monoclinic strontium lead oxide Sr2PbO4 in No. 11; MS-B86bl; cell volume per atom 19.7 Å^3/atom [measured: Sr2PbO4 (Pbam): volume = 15.47 Å³/atom (diffraction)]
tetragonal Cr2Mn3Al intermetallic in No. 123, (001) in-plane biaxial strain of -1.5%; HSE; cell volume per atom 10.8 Å^3/atom
orthorhombic Ti3Ir2CuGaAl2 in No. 38; GAM; cell volume per atom 14.9 Å^3/atom
rhombohedral Ge5SSe3Te in No. 160, (0001) in-plane biaxial strain of +1%; HSE; cell volume per atom 23.8 Å^3/atom
rock-salt PbSe in Fm-3m, +1.2% biaxial strain in the (110) plane; GFN1-xTB (tight binding); cell volume per atom 26.4 Å^3/atom [measured: unstrained PbSe (Fm-3m): volume = 28.71 Å³/atom (diffraction)]
4H-SiC; GFN1-xTB (tight binding); cell volume per atom 11.3 Å^3/atom [measured: SiC (R3m): volume = 10.33 Å³/atom (diffraction)]
tetragonal aluminum vanadium germanide AlVGe in No. 129; optPBE-vdW; cell volume per atom 15.8 Å^3/atom
monoclinic cesium zinc arsenide CsZnAs in No. 12, under an applied pressure of 1 GPa; r²SCAN; cell volume per atom 31.6 Å^3/atom